Experiment gives Mo0.25W0.75S2 (alloy, P63/mmc) a band gap of 2.27 eV (1 layer, 300 K, scanning tunnelling spectroscopy). W3MoS8 (Pmm2) (biaxial ε∥ = -2.4%, (010) plane) was studied in DFT-LDA, where its computed smallest direct gap equals 1.231 eV.
In the lab, LaScO3 (Pnma) shows a band gap of 6.0 eV (onset of optical conductivity). Within DFT-LDA, cubic lanthanum scandate is found to have a computed smallest direct gap of 2.595 eV.
Within PBE0@PBE, BaPbZr2O6 (Pmm2) is found to have a computed smallest direct gap of 5.782 eV.
Within GGA-PBEsol, PbGe4Se3Te2 (R3m) is found to have a computed smallest direct gap of 0.309 eV.